## rutile vanadium dioxide, at a pressure of 10 GPa
r2SCAN results
atomic volume: 9.4 Å3/atom
measured: VO2 (P42/mnm) at ambient pressure: volume 9.77 Å³/atom (diffraction)

## AlBAs2 in P-4m2
TPSSh results
calculated band gap: 1.28 eV

## Sr2Ag in I4/mcm
r2SCAN results
formation energy from the elements: -0.17 eV per atom

## MgAg2SnTe4 in I-4, +1.2% uniaxial strain along [100]
HSE06 results
calculated smallest direct gap: 1.117 eV
strain energy: 0.352 meV atom⁻¹
uniaxial stress (tension positive): 0.282 GPa